First-principles data

tetragonal Sc2RuIn (P4/mmm) (pressure: 6 GPa) was studied in mBEEF, where its cell volume per atom equals 18 A^3/atom. Experiment gives Sc2RuIn (P4/mmm) at ambient pressure a volume of 19.23 Å³/atom (293 K, diffraction).
cubic LiLuNiSn (F-43m) was studied in LDA, where its cell volume per atom equals 16 A^3/atom.